At the PBEsol level, Si2GeC in P-4m2 shows a density of 3.925 g/cm³, a mean distance to the nearest neighbour of 2.059 Å, a mean distance from Ge to its 4 nearest neighbours of 2.316 Å and a mean distance from C to its 4 nearest neighbours of 1.974 Å.

At the PBE level, tetragonal Co1 Cu1 in P4/mmm, no. 123 shows a density of 8.799 g/cm³, a mean distance to the nearest neighbour of 2.471 Å, a mean distance from Co to its 12 nearest neighbours of 2.541 Å and a mean distance from Cu to its 12 nearest neighbours of 2.541 Å.

At the r²SCAN level, YThNi4B4C2 in Cmmm shows a density of 7.742 g/cm³, a mean distance to the nearest neighbour of 1.873 Å, a lattice constant a of 5.107 Å, a lattice constant b of 10.26 Å, a lattice constant c of 5.102 Å and a mean distance from Th to its 4 nearest neighbours of 2.552 Å.

According to PBE, monoclinic Al3 As3 In2 P2 in Cm, no. 8 has a density of 4.039 g/cm³, a mean distance to the nearest neighbour of 2.452 Å, a lattice constant a of 13.62 Å, a lattice constant b of 4.109 Å, a lattice constant c of 10.09 Å and a β of the conventional cell of 119.6 °.

According to PBEsol, monoclinic N3 Nb2 P1 Ta2 in C2, no. 5 has a density of 10.80 g/cm³, a mean distance to the nearest neighbour of 2.258 Å, a lattice constant a of 4.236 Å, a lattice constant b of 10.61 Å, a lattice constant c of 4.247 Å and a β of the conventional cell of 91.84 °.

According to PBEsol, rhombohedral Ni3 O8 Ti3 in R-3m, no. 166 has a density of 5.169 g/cm³, a mean distance to the nearest neighbour of 1.954 Å, a lattice constant a of 5.997 Å, a lattice constant c of 13.85 Å and a mean distance from Ti to its 6 nearest neighbours of 1.991 Å.

Measurements on Al1 As1 (F-43m) find a density of 3.79 g/cm³ (298 K). According to PBEsol, tetragonal Al1 As1 in I-4m2, no. 119 has a density of 3.692 g/cm³, a mean distance to the nearest neighbour of 2.460 Å and a mean distance from As to its 4 nearest neighbours of 2.460 Å.

According to PBEsol, cubic La4 Sn3 in I-43d, no. 220 has a density of 6.703 g/cm³, a mean distance to the nearest neighbour of 3.225 Å, a lattice constant a of 9.668 Å and a mean distance from Sn to its 8 nearest neighbours of 3.350 Å.

At the PBE level, TaVNb2O10 in Pm shows a density of 4.051 g/cm³, a mean distance to the nearest neighbour of 1.813 Å, a lattice constant a of 5.616 Å, a lattice constant b of 3.517 Å, a lattice constant c of 11.99 Å and a β of the conventional cell of 90.94 °.

At the PBE level, ScBiAl2O6 in R3 shows a density of 6.251 g/cm³, a mean distance to the nearest neighbour of 1.972 Å, a lattice constant a of 5.273 Å, a lattice constant c of 13.37 Å, a mean distance from Bi to its 6 nearest neighbours of 2.397 Å and a mean distance from Sc to its 6 nearest neighbours of 2.174 Å.

According to PBEsol, cubic Mo3 Ta1 in Fm-3m, no. 225 has a density of 12.30 g/cm³, a mean distance to the nearest neighbour of 2.739 Å, a lattice constant a of 6.325 Å, a mean distance from Mo to its 8 nearest neighbours of 2.739 Å and a mean distance from Ta to its 8 nearest neighbours of 2.739 Å.

According to PBEsol, monoclinic Ge8 Li1 N12 Na3 in Cm, no. 8 has a density of 4.756 g/cm³, a mean distance to the nearest neighbour of 1.901 Å, a lattice constant a of 11.72 Å, a lattice constant b of 9.825 Å, a lattice constant c of 5.735 Å and a β of the conventional cell of 119.3 °.

When Au2 O4 Sr1 (I41/a) is measured, a = 6.182, c = 10.17 Å (diffraction). At the PBE level, tetragonal Au2 O4 Sr1 in I4₁/a, no. 88 shows a density of 8.888 g/cm³, a mean distance to the nearest neighbour of 2.115 Å, a lattice constant a of 6.300 Å, a lattice constant c of 10.27 Å and a mean distance from Sr to its 8 nearest neighbours of 2.655 Å.

According to PBEsol, triclinic Si1 Sn1 in P1, no. 1 has a density of 5.135 g/cm³, a mean distance to the nearest neighbour of 2.490 Å, a lattice constant a of 6.141 Å, a lattice constant b of 6.312 Å, a lattice constant c of 6.312 Å and a mean distance from Si to its 4 nearest neighbours of 2.561 Å.

According to PBEsol, monoclinic Al3 Ga4 In1 Sb8 in Pm, no. 6 has a density of 5.098 g/cm³, a mean distance to the nearest neighbour of 2.658 Å, a lattice constant a of 7.564 Å, a lattice constant b of 4.370 Å, a lattice constant c of 14.50 Å and a β of the conventional cell of 100.1 °.

According to PBEsol, trigonal Ca3 Mg8 Sr1 in P3m1, no. 156 has a density of 1.966 g/cm³, a mean distance to the nearest neighbour of 3.257 Å, a lattice constant a of 6.250 Å, a lattice constant c of 10.04 Å, a mean distance from Sr to its 16 nearest neighbours of 3.699 Å and a mean distance from Ca to its 16 nearest neighbours of 3.678 Å.